Computed values

| formula | space group | case | theory | remark | result | experiment |
|---|---|---|---|---|---|---|
| C4H12CdI2N4Se4 | Fdd2 | - | r2SCAN+D3(BJ) | doubtful: it includes the strain energy of another functional's geometry | E_form -0.18 eV per atom | - |
| MgZn2F6 | P-31m | - | r2SCAN meta-GGA | - | mean atomic volume 11.1 A^3/atom | - |
| LaPt | P63/mmc | - | PET-OMat-S (machine-learned potential) | - | c44 29.01 GPa; polycrystalline Poisson's ratio ν (Hill average) 0.355; polycrystalline P-wave velocity 3.358 km s⁻¹; vt (polycrystal) 1.591 km s⁻¹; ΘD (elastic) 177.6 K | - |
| HfAuAg | I4mm | - | MACE-MPA-0 (machine-learned potential) | - | mean atomic volume 18.6 A^3/atom | - |
| TiMo8 | I4/mmm | - | GGA-PBEsol | - | bulk elastic modulus 259 GPa | - |
| cubic potassium niobate | - | +1% uniaxial deformation along [001], cell otherwise fixed | r2SCAN+D3(BJ)-ATM | - | computed minimum direct band gap 2.613 eV | - |
| WAu3Ni | C2/c | - | GGA-PBEsol | - | electronic density of states near the Fermi level (within about 0.2 eV) 0.696 states/eV per atom | - |
| Ir3Si4 | R-3m | - | r2SCAN meta-GGA | - | ρ 10.70 g cm⁻³; mean nearest-neighbor separation 2.405 Å; unit-cell parameter a 3.733 Å; lattice parameter c 26.59 Å; average distance from the Si site to its first coordination shell 2.513 Å | Ir3Si4 (Rh3Si4 type, Pnma): density = 11.36 g/cm³ (powder, X-ray density) |
| Mo3Rh4Ir | Cmm2 | - | GGA-PBEsol | - | lowest zone-centre optic mode frequency (negative when imaginary) 97.35 cm-1 | - |
| BeMg3S4 | I-42m | same cell size and shape as BeCd3S4 | GLLB-SC | - | conduction-band effective mass 0.30 m₀ | - |
| zinc telluride | P6422 | - | GGA-PBEsol | - | computed minimum direct band gap 0.470 eV | ZnTe (F-43m): band gap = 2.39 eV (2 K) |
| Sr3PbO4 | Pm-3m | - | HSE06 hybrid DFT | - | mean atomic volume 17.2 A^3/atom | - |